Simulation summary

Zr2AlC MAX phase in P63/mmc, -3% biaxial strain in the (0001) plane by r²SCAN → lattice constant a 3.219 Å, lattice constant c 14.84 Å, density 5.522 g/cm³, mean distance to the nearest neighbour 2.460 Å, shortest distance from Zr to its first shell of neighbours 2.263 Å, longest distance from Zr to its first shell of neighbours 2.263 Å [experiment: unstrained Zr2AlC (P63/mmc): a = 3.323, c = 14.57 Å (powder XRD), density 5.3 g/cm³ (theoretical density from lattice parameters)]
ordered Hf0.25Zr0.5Ti0.25O2 in No. 6 by PBE → theoretical band gap 2.3 eV